Q: What does GLLB-SC give for monoclinic GaYInScN4 (space group P2/m) (-0.8% uniaxial strain along [100])?
A: The calculated smallest direct gap is 0.933 eV.

Q: What does HSE06@PBE give for orthorhombic InBr (space group Cmcm)?
A: The calculated smallest direct gap is 1.909 eV.
Experiment gives it a smallest direct gap of 2.33 eV (2 K, polarised reflection).

Task: estimate the PBEsol result for sphalerite ZnSe.
Answer: calculated smallest direct gap 1.034 eV
Experimentally, it has a band gap of 2.69 eV (direct).

Q: What does PBEsol give for trigonal Al2GaN3 (space group P3m1)?
A: The calculated smallest direct gap is 2.953 eV.
As measured, Al2GaN3 (alloy, P63mc) has a band gap of 4.87 eV (film, optical transmittance and reflectance).